DFT results

| Compound | Space group | System | Method | Result | experiment |
|---|---|---|---|---|---|
| KLiNi2O4 | P21/c | double counting: following, kelvin: 600 | PBEsol+DMFT at 600 K, paramagnetic | maximum single-axis long-lived local moment of the paramagnetic phase from DMFT 1.0 Bohr magnetons; maximum root-mean-square z component of the instantaneous local moment in DMFT 1.38 Bohr magnetons | - |
| Li2HfTeO6 | R3 | - | HSE06 | theoretical band gap 5.23 eV | band gap 3.98 eV (powder) |